First-principles data

We ran PBE on Ni₃RuSi₈ (space group Pm3̄m) and found that its average volume per atom is 13.8 Å3/atom.

When PtY₂Zn (space group P4/mmm) is calculated with r²SCAN, the a is 3.538 angstrom and the unit cell dimension c is 6.993 angstrom.

When the (010) surface of MgIn2 (space group C2/m) (10.8 Å film) is calculated with PBEsol, the surface energy γ is 0.65 J/m2.

When V_{Ge}× (site 2 of 3) in Ge₃Si₁₁ (space group Cm) (in the germanium-rich limit, using a cell of 56 atoms) is calculated with PBEsol, the energy of formation is 3.23 eV.

When Sb_{S} in ordered GaTe₀.₂₅S₀.₂₅Se₀.₅ (space group P3m1) (1 out of 4) is calculated with r2SCAN+D3(BJ)-ATM (remark: doubtful: it includes the strain energy of another functional's geometry), the energy of substitution is 1.97 eV.

When AsS₂SeTl₃ (space group Cm) is calculated with PBEsol (remark: doubtful), the relative permittivity ε_r (electronic contribution, averaged over directions) is 12.78 and the static refractive index n(0) averaged over directions is 3.574.

We ran SevenNet-l3i5 (machine-learned potential) on Cu2Sb-type AlGeMn and found that its average volume per atom is 14.9 Å3/atom. Experiment gives AlGeMn (P4/nmm) a volume of 15.15 Å³/atom (diffraction).

We ran PET-OMat-S (machine-learned potential) on the (010) surface of CaLa5 (space group C2/m) (3.8 Å film) and found that its surface energy γ is 0.83 J/m2.

When Al₆As₃P₂Sb (space group Cm) is calculated with HSE06@PBE, the calculated lowest direct band-gap energy E_dir is 1.868 eV.

We ran PET-OMat-S (machine-learned potential) on the (100) surface of RuCuAl4 (space group I422) (12.0 Å film) and found that its surface energy γ is 1.57 J/m2.

When SSb₂SeTe (space group R3m) (-1.5% biaxial strain in the (0001) plane) is calculated with PBE+D3(BJ), the calculated largest gap near E_F is 0.361 eV and the calculated HOMO-LUMO energy gap ΔE_HL is 0.361 eV.

When a sheet of BiSb₃Se₄Te₂ (space group Pm) (N = 2 layers) is calculated with PBE+D3(BJ), the energy of cleavage is 0.42 J/m2.

We ran rev-vdW-DF2 on a sheet of CrPS4 (space group C2/m) (1 layer) and found that its energy of cleavage is 0.30 J/m2.

We ran LDA on LiInO2 (space group R-3m) and found that its calculated band gap is 2.31 eV. In experiments on LiInO2 (tetragonal, I41/amd), the band gap is 4.0 eV (powder, UV-vis diffuse reflectance).

When a sheet of orthorhombic Sb2Se3 (space group Pnma) (2 layers) is calculated with HSE06@PBE, the IP is 5.31 eV. In experiments on Sb2Se3 (orthorhombic, Pbnm setting, Pnma), the ionisation energy is 5.13 eV ((100) face, XPS valence band edge and secondary electron cut-off).

We ran PBE+D3(BJ) on a sheet of ordered GaSe₀.₅S₀.₅ (space group R3m) (layer number N = 1) (remark: doubtful) and found that its IP is 5.93 eV.

When a (101) film of GeO₂ (≈7 Å thick, O → S substitution at the outermost O sites) is calculated with LDA, the calculated band gap is 0.96 eV.

We ran PBE on BW₂(101) surface (space group I4/mcm) (3.6 Å thick layer) and found that its surface energy γ is 3.24 J/m2.

We ran SevenNet-0 (machine-learned potential) on ordered KO₃Br₀.₅Cl₀.₅ (space group R3m) and found that its modulus of rigidity (Hill average) is 4.35 GPa, its E_VRH is 11.73 GPa, its elastic stiffness constant C11 is 26.01 GPa, its elastic stiffness constant C12 is 15.40 GPa, its elastic stiffness constant C13 is 8.80 GPa and its elastic stiffness constant C33 is 12.04 GPa.

We ran RPBE on Al₂Ti(100) surface (space group Cmmm) (5.9 Å thick layer) and found that its E_vac − E_F is 4.09 eV.

We ran revPBE on V_{N}× (next to 2 Nb and 4 Ta) in ordered Ta₀.₅Nb₀.₅N (space group Pmm2) (supercell of 32 atoms) (remark: doubtful) and found that its N(E) within ~0.4 eV of E_F is 0.195 states/eV per atom.

We ran PBEsol on Ir₂P(111) surface (space group Fm3̄m) (16.1 Å thick layer) (remark: doubtful: it includes the strain energy of another functional's geometry) and found that its surface energy γ is 2.20 J/m2.

We ran WC on GaO₄P (space group I4̄) and found that its calculated band gap is 4.87 eV. Measurements on GaO4P (P3121) find a band gap of 7.1 eV.

When the (100) surface of LaCu2Ge2 (space group I4/mmm) (6.4 Å film) is calculated with r2SCAN+rVV10, the N(E) within ~0.2 eV of E_F is 0.514 states/eV per atom.

We ran r²SCAN on Hf₂O₈TiV (space group Cm) and found that its total magnetic moment per atom is 0.08 μ_B/atom.

When β-ClCs(001) surface (3.4 Å thick layer) is calculated with PBE+D3(BJ), the IP is 5.35 eV. In the lab, ClCs (Pm-3m) shows an ionisation energy of 7.71 eV (photoelectric threshold).

When Ga_{Ge} in Ge (1 out of 32) is calculated with LDA (remark: doubtful), the energy of substitution is -0.01 eV.

We ran GLLB-SC on a sheet of Mo2Se3Te and found that its calculated band gap is 1.83 eV.

When P_{O} (next to 2 Cd and 4 Mg) in ordered Mg₀.₅Cd₀.₂₅Zn₀.₂₅O (space group P4/mmm) (1 out of 16) is calculated with r²SCAN (remark: doubtful), the net spin magnetic moment per cell is 0.259 μB and the highest spin moment of any atom is 0.057 μB.

We ran rev-vdW-DF2 on Ta_{W} in ordered W₀.₅Mo₀.₅Te₂ (space group P6̄m2) (1 out of 4) and found that its a is 3.559 angstrom, its unit cell dimension c is 13.93 angstrom, its mean dopant–neighbour distance over the 6 closest atoms is 2.774 angstrom and its ΔV_atom/V_atom is 0.209 %.

When Ta₅V (space group P2/m) is calculated with r²SCAN, the N(E) within ~0.4 eV of E_F is 1.301 states/eV per atom.

We ran LDA on a sheet of NbNBr (space group P3m1) (2 layers) (remark: doubtful) and found that its E_vac − E_F is 4.95 eV.